First-principles data

We ran PET-MAD-S 1.6 (machine-learned potential) on orthorhombic ordered Mg$_{0.5}$Zn$_{0.5}$O (Pmm2, #25) and found that its volume is 11.8 Å^3/atom. Measurements on NiKF3 (Pm-3m) find a band gap of 6.2 eV (cubic perovskite, approximate value). When perovskite NiKF$_3$ is calculated with PW91, the computed E$_{gap}$ is 1.53 eV. We ran LDA on MoSSe (P-6m2) and found that its CBM effective mass is 0.63 m₀. We ran PET-OMAD-S (machine-learned potential) on cubic AlB$_3$As$_4$ (P$\bar{4}$3m, #215) (remark: without LO-TO splitting) and found that its highest Γ-point phonon frequency is 641 cm^-1. When rhombohedral ordered GaP$_{0.5}$Sb$_{0.5}$ (R3m, #160) (with the lattice vectors of In$_2$PSb) is calculated with PET-MAD-S 1.6 (machine-learned potential) (remark: without LO-TO splitting), the highest Γ-point phonon frequency is 270 cm^-1. When trigonal Cd$_3$SeTe$_2$ (P$\bar{3}$m1, #164) is calculated with PET-OMat-S (machine-learned potential), the volume is 27.1 Å^3/atom. We ran GGA-PBEsol on cubic PtSe (platinum selenide) (Fm$\bar{3}$m, #225) and found that its D(E) averaged from about 0.2 eV below to about 0.2 eV above E$_F$ is 0.509 states/eV per atom, its Fermi velocity averaged over the Fermi surface is 11.12 10⁵ m/s, its VRH shear modulus G is 32.84 GPa, its Young's modulus (Voigt–Reuss–Hill average) is 92.03 GPa, its elastic modulus C$_{11}$ is 298.5 GPa and its elastic modulus C$_{12}$ is 83.35 GPa. We ran rSCAN on rhombohedral CoPdSi$_4$ (cobalt palladium silicide) (R$\bar{3}$m, #166) (uniaxial strain ∥ [0001]: -3%, transverse dimensions constant) (remark: doubtful: the average over energy may be far from the value at the Fermi level itself, and can even change the other way) and found that its D(E) averaged from about 0.4 eV below to about 0.4 eV above E$_F$ is 0.195 states/eV per atom. When monoclinic ordered Si$_{1.5}$Ge$_{1.5}$N$_4$ (Pm, #6) is calculated with GGA-PBE, the CBM effective mass is 0.37 m₀. We ran MACE-MPA-0 (machine-learned potential) on cubic ordered Sn$_{0.875}$Si$_{0.125}$ (P$\bar{4}$3m, #215) and found that its volume is 33.4 Å^3/atom. When NaTaSO2 (P4/mmm) is calculated with WC (remark: doubtful), the reciprocal of the direction-averaged inverse hole effective mass is 0.470 m₀. We ran GGA-PBE on cubic Zr-Ta-Cr compound Zr$_3$TaCr$_2$ (Fd$\bar{3}$m, #227) and found that its heat of formation is 0.02 eV per atom. We ran GGA-PBEsol on Ti2Co2NiSi4 (P3m1) (+1.5% biaxial strain in the (11-20) plane, other dimensions held) (remark: doubtful) and found that its strain energy is 6.440 meV/atom. When Zr3Nb2O10 (C2/m) (-1.6% uniaxial strain along [100]) is calculated with GGA-PBEsol, the d$_{max}$ from O to its first coordination shell is 2.563 angstrom and the mean lateral strain ε$_{lat}$ is 0.638 %. We ran PBE+U on tetragonal GdIr$_4$Ge$_2$ (gadolinium iridium germanide) (P4$_2$/mnm, #136) and found that its largest atomic spin magnetic moment is 6.880 μ_B. We ran GGA-PBEsol on rhombohedral Ni-Cu-Al compound Ni$_3$CuAl$_4$ (R$\bar{3}$m, #166) ((0001) in-plane biaxial strain of -1%) and found that its D(E) averaged from about 0.2 eV below to about 0.2 eV above E$_F$ is 0.331 states/eV per atom, its strain energy is 2.844 meV/atom and its mean in-plane stress (negative in compression) is -3.885 GPa. When hexagonal Co-Pd compound CoPd (P$\bar{6}$m2, #187) (-1.5% uniaxial strain parallel to [0001]) is calculated with GGA-PBEsol, the mean lateral strain ε$_{lat}$ is 0.405 %. When tetragonal Rb$_3$CrF$_7$ (rubidium chromium fluoride) (P4/mbm, #127) is calculated with PBE+U, the heat of formation is -2.96 eV per atom. When Ba2CaTi3O9 (Cmmm) is calculated with MACE-MPA-0+D3(BJ) (machine-learned potential), the lowest Γ-point phonon frequency excluding acoustic modes (imaginary reported as negative) is -147.2 cm^-1. When monoclinic Hf$_5$SnN$_6$ (hafnium tin nitride) (C2/m, #12) ((010) in-plane biaxial strain of -1.2%) is calculated with vdW-DF-cx, the D(E) averaged from about 0.4 eV below to about 0.4 eV above E$_F$ is 0.284 states/eV per atom. When monoclinic B$_6$AlSb$_7$ (Cm, #8) is calculated with GGA-PBE, the computed E$_{gap}$ is 0.22 eV. When trigonal ordered GaTe$_{0.5}$Se$_{0.5}$ (P3m1, #156) ((0001) in-plane biaxial strain of -0.8%) is calculated with PBE+D3(BJ), the out-of-plane strain ε$_⊥$ for the (0001) orientation is 0.554 %. We ran HSE06@PBE on hexagonal HfSiC$_2$ (P6$_3$mc, #186) and found that its computed E$_{gap}$ is 1.69 eV. We ran GGA-PBEsol on zinc-blende SiGe (F-43m) (-2% uniaxial strain along [111]) and found that its volume is 21.2 Å^3/atom. When hexagonal BiGaO$_3$ (bismuth gallium oxide) (P6$_3$/mmc, #194) (at 3 GPa) is calculated with GGA-PBEsol, the a-axis length is 3.558 angstrom, the density is 8.226 g/cm³, the average nearest-neighbour interatomic distance is 2.005 angstrom and the average Bi-site bond length (6 nearest neighbors) is 2.346 angstrom. Experiment gives unstrained SnO2 (rutile, P42/mnm) a highest zone-centre phonon of 779.2 cm⁻¹ (powder, Raman). We ran rigid-ion Morse (force field) on rutile SnO2 (P42/mnm) (+2% biaxial strain in the (110) plane) (remark: without LO-TO splitting) and found that its highest Γ-point phonon frequency is 828 cm^-1. We ran GGA-PBE on Hf3ZrO8 (Pmmm) (remark: doubtful: it includes the strain energy of another functional's geometry) and found that its heat of formation is -3.54 eV per atom. In experiments on unstrained In0.5Ga0.5P (alloy, F-43m), the highest zone-centre phonon is 372 cm⁻¹ (infrared transmission). When trigonal ordered In$_{0.5}$Ga$_{0.5}$P (P3m1, #156) ((0001) in-plane biaxial strain of -3%) is calculated with GGA-PBEsol (remark: without LO-TO splitting), the highest Γ-point phonon frequency is 380 cm^-1. When monoclinic ordered MgS$_{0.75}$Te$_{0.25}$ (Pm, #6) (+1.5% uniaxial strain parallel to [010]) is calculated with r²SCAN, the d$_{max}$ from S to its first coordination shell is 2.495 angstrom and the mean lateral strain ε$_{lat}$ is -0.563 %. In experiments on unstrained Tl3SbS3 (R3m), the highest zone-centre phonon is 326 cm⁻¹ (powder, 77 K, infrared absorption). We ran r²SCAN on Tl3SbS3 (R3m) (+2.25% uniaxial strain along [11-20]) (remark: without LO-TO splitting) and found that its highest Γ-point phonon frequency is 323 cm^-1. When a sheet of NbWS$_2$Te$_2$ is calculated with LDA, the D(E) averaged from about 0.2 eV below to about 0.2 eV above E$_F$ is 0.612 states/eV per atom. In experiments on HfTiO4 (orthorhombic alpha-PbO2 type, disordered, Pbcn), the formation enthalpy is -2034 kJ/mol (powder, 298 K, oxide-melt solution calorimetry with tabulated oxide enthalpies). We ran GGA-PBEsol on tetragonal ordered Hf$_{0.5}$Ti$_{0.5}$O$_2$ (P4/mmm, #123) and found that its heat of formation is -3.23 eV per atom.